Hg4 S2 Se1 Te1 [#121], neutral missing tellurium atom, supercell size: 32 atoms | hybrid DFT (HSE06) | computed maximum bandgap in the neighbourhood of the Fermi energy: 0.861 eV | computed HOMO-LUMO energy gap ΔEHL: 0.861 eV
Ge15Si [Fmm2] | hybrid DFT (HSE06) | computed maximum bandgap in the neighbourhood of the Fermi energy: 0.819 eV | computed HOMO-LUMO energy gap ΔEHL: 0.819 eV
LaBiO2Te [I4mm], Ge substituting for Bi, 1 in 5 | r2SCAN+rVV10 (remark: doubtful: the moment doesn't fit the electron count, so bands are partly filled on this k-mesh) | computed maximum bandgap in the neighbourhood of the Fermi energy: 1.494 eV | computed HOMO-LUMO energy gap ΔEHL: 0.000 eV
InS (indium monosulfide) [#58], silicon dopant on an indium site, 1 out of 16 | hybrid DFT (HSE06) | computed maximum bandgap in the neighbourhood of the Fermi energy: 1.541 eV | computed HOMO-LUMO energy gap ΔEHL: 0.000 eV; vs expt.: undoped InS (orthorhombic, Pnnm): band gap 1.9 eV
LuH2O2Cl [Pnma], N substituting for O (site 1 of 2), 1 in 16 | DFT-PBEsol | computed maximum bandgap in the neighbourhood of the Fermi energy: 3.690 eV | computed HOMO-LUMO energy gap ΔEHL: 0.295 eV
Hg2 Mg1 Te6 Zn3 [#156], indium dopant on a mercury site (site 2 of 2), 1 out of 8 | r2SCAN+D3(BJ)-ATM | computed maximum bandgap in the neighbourhood of the Fermi energy: 0.643 eV | computed HOMO-LUMO energy gap ΔEHL: 0.000 eV
K1 Na1 O6 Ru2 [#15], strontium dopant on a potassium site, 1 out of 4 | hybrid DFT (HSE06) (remark: not the ground state; doubtful: two programs disagree under PBEsol) | computed maximum bandgap in the neighbourhood of the Fermi energy: 1.154 eV | cell spin magnetic moment: 7 μB
SrSiO3 [Pm-3m], Hf substituting for Sr, 1 in 8 | DFT-PBEsol | computed maximum bandgap in the neighbourhood of the Fermi energy: 1.890 eV | computed HOMO-LUMO energy gap ΔEHL: 0.000 eV
Mn2 O3 Ra1 [#12] | DD-PBE0 | computed maximum bandgap in the neighbourhood of the Fermi energy: 2.212 eV | computed HOMO-LUMO energy gap ΔEHL: 2.212 eV | largest single-site spin moment (m_max): 4.171 μB
Mn1 Sn1 Te4 Tl2 [#121], neutral tellurium on the tin site, supercell size: 32 atoms | B3LYP (remark: not the ground state) | computed maximum bandgap in the neighbourhood of the Fermi energy: 1.119 eV | computed HOMO-LUMO energy gap ΔEHL: 1.119 eV | cell spin magnetic moment: 20 μB | largest single-site spin moment (m_max): 4.428 μB
HfSn3O8 [P2], neutral O vacancy (site 1 of 4), 24-atom cell | N12 | computed maximum bandgap in the neighbourhood of the Fermi energy: 1.743 eV | computed HOMO-LUMO energy gap ΔEHL: 1.743 eV
Ag6 Nb1 Ta1 Te8 [#115], nickel dopant on a silver site (site 1 of 3), 1 out of 12 | hybrid DFT (HSE06) (remark: doubtful) | computed maximum bandgap in the neighbourhood of the Fermi energy: 1.753 eV | computed HOMO-LUMO energy gap ΔEHL: 1.753 eV
Bi2 Ca1 O4 [#12], magnesium dopant on a bismuth site, 1 out of 8 | hybrid DFT (HSE06) | computed maximum bandgap in the neighbourhood of the Fermi energy: 2.536 eV | computed HOMO-LUMO energy gap ΔEHL: 0.000 eV | cell spin magnetic moment: 1 μB | largest single-site spin moment (m_max): 0.193 μB
As2 Ge1 Te4 [#166] | HISS | computed maximum bandgap in the neighbourhood of the Fermi energy: 0.569 eV | computed HOMO-LUMO energy gap ΔEHL: 0.569 eV
Al3 Cr1 O8 Zn2 [#166] | hybrid DFT (HSE06) | computed maximum bandgap in the neighbourhood of the Fermi energy: 5.190 eV | computed HOMO-LUMO energy gap ΔEHL: 5.190 eV | largest single-site spin moment (m_max): 2.617 μB
Mg1 O4 Zn3 [#139], neutral missing oxygen atom (next to 2 Mg and 4 Zn), supercell size: 40 atoms | DFT (r2SCAN) | computed maximum bandgap in the neighbourhood of the Fermi energy: 1.826 eV | computed HOMO-LUMO energy gap ΔEHL: 1.826 eV; vs expt.: Mg1 O4 Zn3 (alloy, P63mc): band gap 3.83 eV (film, optical absorption)
stannite copper cadmium germanium sulfide | DFT (LDA) | computed maximum bandgap in the neighbourhood of the Fermi energy: 0.351 eV | computed HOMO-LUMO energy gap ΔEHL: 0.351 eV; vs expt.: Cu2CdGeS4 (wurtz-stannite, Pmn21): band gap 2.0 eV (300 K, average or recommended value)
pyrite-type GeN2, tellurium dopant on a germanium site, 1 out of 8 | vdW-DF-C09 | computed maximum bandgap in the neighbourhood of the Fermi energy: 0.891 eV | computed HOMO-LUMO energy gap ΔEHL: 0.891 eV
RbLaMo2O8 [P4/nnc], neutral Mo vacancy, 24-atom cell | N12-SX | computed maximum bandgap in the neighbourhood of the Fermi energy: 2.125 eV | computed HOMO-LUMO energy gap ΔEHL: 2.125 eV | cell spin magnetic moment: 2 μB | largest single-site spin moment (m_max): 0.412 μB
alpha-magnesium sesquicarbide | r2SCAN+rVV10 | computed maximum bandgap in the neighbourhood of the Fermi energy: 1.945 eV | computed HOMO-LUMO energy gap ΔEHL: 1.945 eV
Ba2 Ge1 Se4 [#11] | ωB97X | computed maximum bandgap in the neighbourhood of the Fermi energy: 7.221 eV | computed HOMO-LUMO energy gap ΔEHL: 7.221 eV
Hf4 S1 Se7 [#6] | r2SCAN+D3(BJ) | computed maximum bandgap in the neighbourhood of the Fermi energy: 0.767 eV | computed HOMO-LUMO energy gap ΔEHL: 0.767 eV
TiO2 (titanium dioxide) [#152] | DFT-PBEsol | computed maximum bandgap in the neighbourhood of the Fermi energy: 3.432 eV | computed HOMO-LUMO energy gap ΔEHL: 3.432 eV; vs expt.: TiO2 (anatase, I41/amd): band gap 3.2 eV
I2 K1 Tl1 [#166], cadmium dopant on a thallium site, 1 out of 7 | hybrid DFT (HSE06) | computed maximum bandgap in the neighbourhood of the Fermi energy: 1.647 eV | computed HOMO-LUMO energy gap ΔEHL: 0.995 eV | cell spin magnetic moment: 1 μB
CaPb2Br6, Se substituting for Br (next to 3 Pb) in a sheet, 1 in 18 | hybrid DFT (HSE06) | computed maximum bandgap in the neighbourhood of the Fermi energy: 2.544 eV | computed HOMO-LUMO energy gap ΔEHL: 1.098 eV | cell spin magnetic moment: 1 μB | largest single-site spin moment (m_max): 0.509 μB
Cd5 Te6 Zn1 [#146] | B3LYP | computed maximum bandgap in the neighbourhood of the Fermi energy: 1.868 eV | computed HOMO-LUMO energy gap ΔEHL: 1.868 eV
wurtzite silicon carbide | HISS | computed maximum bandgap in the neighbourhood of the Fermi energy: 3.659 eV | computed HOMO-LUMO energy gap ΔEHL: 3.659 eV; vs expt.: band gap 3.3 eV (2H, indirect)
PbPo [Fm-3m] | OFR2 | computed maximum bandgap in the neighbourhood of the Fermi energy: 0.556 eV | computed HOMO-LUMO energy gap ΔEHL: 0.556 eV
Ca1 Mo1 O6 Sc2 [#146], nitrogen dopant on an oxygen site (4-fold site), 1 out of 24 | DFT (r2SCAN) | computed maximum bandgap in the neighbourhood of the Fermi energy: 2.019 eV | computed HOMO-LUMO energy gap ΔEHL: 0.588 eV
Bi1 Ge1 Li1 Te3 [#156], neutral tellurium on the bismuth site, supercell size: 24 atoms | AM05 | computed maximum bandgap in the neighbourhood of the Fermi energy: 0.282 eV | computed HOMO-LUMO energy gap ΔEHL: 0.000 eV
PbC4O4 (lead squarate) [#141], neutral missing carbon atom (2-fold site), supercell size: 36 atoms | hybrid DFT (HSE06) | computed maximum bandgap in the neighbourhood of the Fermi energy: 2.982 eV | computed HOMO-LUMO energy gap ΔEHL: 2.982 eV | cell spin magnetic moment: 2 μB | largest single-site spin moment (m_max): 0.695 μB
Cs1 Cu1 S1 [#63] | DD-r2SCANH | computed maximum bandgap in the neighbourhood of the Fermi energy: 3.733 eV | computed HOMO-LUMO energy gap ΔEHL: 3.733 eV